Calculated properties

## cubic lanthanum aluminium oxide (Pm-3m), under uniaxial strain of +1.5% in the [111] direction
PET-OMAD-S (machine-learned potential) results
average volume per atom: 11.0 Å3/atom
experimental value: unstrained LaAlO3 (Pm-3m): volume = 11.11 Å³/atom (diffraction)

## W2MoSi6 (C222)
DFT-PBE results
average volume per atom: 13.6 Å3/atom

## OsRuB4 (Pmm2), (001) in-plane biaxial strain of +1%
DFT-PBEsol results
average volume per atom: 9.1 Å3/atom

## RbCr2O6 (Fd-3m)
DFT (LDA) results
average volume per atom: 12.3 Å3/atom

## NiAg11Sn3Sb (Pm), -1% biaxial strain in the (100) plane
DFT-r2SCAN results
average volume per atom: 18.4 Å3/atom

## YHfCoNi (Pmc2_1), under uniaxial strain of +1.6% in the [100] direction
PET-MAD-S 1.6 (machine-learned potential) results
average volume per atom: 17.6 Å3/atom

## Lu2Zn17 (R-3m), (0001) in-plane biaxial strain of +1.6%
DFT-PBEsol results
average volume per atom: 15.3 Å3/atom
experimental value: unstrained Lu2Zn17 (R-3m): volume = 15.85 Å³/atom (diffraction)

## MgMnGe (P4/nmm), under uniaxial strain of -0.75% in the [001] direction
PET-OMat-S (machine-learned potential) results
average volume per atom: 16.2 Å3/atom
experimental value: unstrained MgMnGe (P4/nmm): volume = 17.14 Å³/atom (diffraction)

## Sn2CSe6 (C222), external pressure of 6 GPa
PET-OMAD-S (machine-learned potential) results
average volume per atom: 27.8 Å3/atom

## magnesium silicon nitride (R3m), (0001) in-plane biaxial strain of -1.5%
DFT (LDA) results
average volume per atom: 10.3 Å3/atom

## epsilon-cobalt monosilicide
PET-OMAD-S (machine-learned potential) results
average volume per atom: 10.5 Å3/atom

## ZrSiTe (P4/nmm), +0.5% biaxial strain in the (100) plane
DFT (LDA) results
average volume per atom: 20.2 Å3/atom
experimental value: unstrained ZrSiTe (P4/nmm): volume = 21.58 Å³/atom (diffraction)